## NbSiC$_{2}$ in R3m
GGA-PBEsol results
atomic volume: 12.1 Å^3/atom

## 2H-Ag
PET-OMAD-S (machine-learned potential) results
atomic volume: 16.6 Å^3/atom
experiment: volume = 17.81 Å³/atom (diffraction)